Computed values

MVS run on BaVAs2O8 (C2/m) (remark: doubtful: the gap is so narrow that the bands may be crossed or inverted) finished: calculated electronic band gap = 0.11 eV
r2SCAN run on Pt₄Zr₃As₄ (#121) finished: bulk modulus K = 125 GPa
WC run on Mo₂W (#2) finished: average DOS within approximately ±0.2 eV of the Fermi level = 0.577 states/eV per atom
HSE06 run on YCrRh6 (P4/mmm) finished: calculated electronic band gap = 0.00 eV
PBEsol run on TlLi₂AsI₆ (#148) finished: CBM effective mass = 0.47 m_e
PBEsol run on ScMn6Al2Ge4 (P-6m2), spins alternating (10-11) planes finished: average DOS within approximately ±0.4 eV of the Fermi level = 0.921 states/eV per atom, highest spin magnetic moment among all atomic sites = 1.452 Bohr magnetons, E − EFM (FM-initialized reference) = 47.59 meV per Mn atom
PBEsol run on Zn₄P₆N₁₂S (#217), uniaxial [111] strain of -4.5%, laterally clamped (remark: doubtful: the result may have an error that comes from the set-up or the analysis) finished: CBM effective mass = 1.12 m_e
EAM (force field) run on Pd₃Co₃Fe (#44), at 12 GPa finished: volume per atom = 12.2 Å³/atom
r2SCAN run on α-nickel molybdate (#12), (100) biaxial strain, ε = +0.8% finished: highest spin magnetic moment among all atomic sites = 1.661 Bohr magnetons, E_strain = 1.087 meV per atom, direction-averaged in-plane stress σip (positive for tension) = 1.778 GPa [expt.: unstrained NiMoO4 (C2/m): ordered moment = 1.45 μB (for Ni, 1.5 K, neutron powder diffraction)]
MGGAC run on Rh₂NpGe₂ (#139) finished: average DOS within approximately ±0.2 eV of the Fermi level = 1.081 states/eV per atom, spin polarization P close to the Fermi level = 60.02 %, highest spin magnetic moment among all atomic sites = 3.582 Bohr magnetons
GW (G₀W₀@PBE) run on delafossite copper indium oxide (#166), -1.5% [11̄00] uniaxial strain finished: calculated electronic band gap = 1.46 eV
SCAN run on BAl₃P₂As₂ (#35) (remark: doubtful: it includes the strain energy of another functional's geometry) finished: E_f = -0.42 eV per atom
PBEsol run on LaBaNaBr₆ (#143), (0001) biaxial strain, ε = +1% finished: E_strain = 0.661 meV per atom, direction-averaged in-plane stress σip (positive for tension) = 0.375 GPa
PBEsol run on scandium pyrogermanate (Sc₂Ge₂O₇) (#12), at 9 GPa finished: Debye temperature derived from elastic moduli = 512.4 K
PBEsol run on ZnFeMnMo (#216) finished: net spin moment = 0.22 μB/atom
PBEsol run on CoNa₂Se₂ (#72), parallel spins finished: volume per atom = 21.7 Å³/atom
PBEsol+DMFT run on AgCuS2 (P21/c) finished: maximum dynamically screened moment of a d shell in the paramagnetic state = 0.009 Bohr magnetons, max. instantaneous d moment = 0.322 Bohr magnetons, ratio of the quasiparticle effective mass to the band mass = 1.001
PBEsol run on Cd₇S₃Te₄ (#160) finished: E_f = -0.43 eV per atom
r2SCAN run on MgScCuZn (P4/nmm) (remark: doubtful) finished: ΔE vs. F4̄3m order = 51.14 meV per atom
PBEsol run on TaSSe, sheet (remark: doubtful) finished: work function Φ = 5.75 eV
BEEF-vdW run on RhNiCoSe₄ (#8) finished: average DOS within approximately ±0.2 eV of the Fermi level = 0.637 states/eV per atom
PET-OMat-S (machine-learned potential) run on Sn₄Ag₃Co₅Zr₄ (#215) finished: polycrystalline shear modulus in the Voigt-Reuss-Hill approximation = 24.34 GPa, Young's modulus E in the Hill approximation = 68.74 GPa, elastic constant C11 = 140.2 GPa, elastic constant C12 = 125.0 GPa, elastic constant C44 = 50.28 GPa, polycrystalline Poisson's ratio ν (Hill average) = 0.412
MS1 run on Ga₃NbZr₄ (#139) finished: average DOS within approximately ±0.2 eV of the Fermi level = 0.378 states/eV per atom
LAK run on Zr₂Ti₂O (#123), (110) biaxial strain, ε = -1.6% finished: average DOS within approximately ±0.2 eV of the Fermi level = 0.997 states/eV per atom, E_strain = 8.067 meV per atom, direction-averaged in-plane stress σip (positive for tension) = -4.369 GPa